First-principles data

KNaRu2O6 (C2/c), (001) surface, film thickness 3.4 Å by r2SCAN (remark: not the ground state) => net moment 0.20 μB per atom
Y2Sc2In2O (I4/mmm) by MS-PBEl => density of states within about 0.4 eV of the Fermi level 0.495 states/eV per atom
SrLaO4 (Cm), (010) surface, film thickness 8.1 Å by HSE06 (remark: doubtful) => computed band gap 0.25 eV
Au4GeSb3 (Pm-3m) by HISS => density of states within about 0.4 eV of the Fermi level 0.361 states/eV per atom
MoAl5 (R32) by HISS => volume 15.0 Å³ per atom [measured: MoAl5 (R-3c): volume 15.47 Å³/atom (diffraction)]
CaP2N4 (Cc), neutral vacancy on the N sublattice (V_N) (site 2 of 4), 28-atom supercell, referenced to the pure elements by PBEsol => defect formation energy 3.18 eV
Hg2Zn5S6Te (R3m), F on the S site (F_S) (site 2 of 6), substituted fraction x = 1/18 by r2SCAN+D3(BJ)-ATM (remark: doubtful: it includes the strain energy of another functional's geometry) => substitution energy -0.78 eV
AsSBr (P21/m) by HSE06+D3 => lattice constant a 6.290 Å, lattice constant b 3.711 Å, lattice constant c 6.729 Å, density 3.952 g/cm³, mean distance to the nearest neighbour 2.430 Å, β of the conventional cell 90.81 °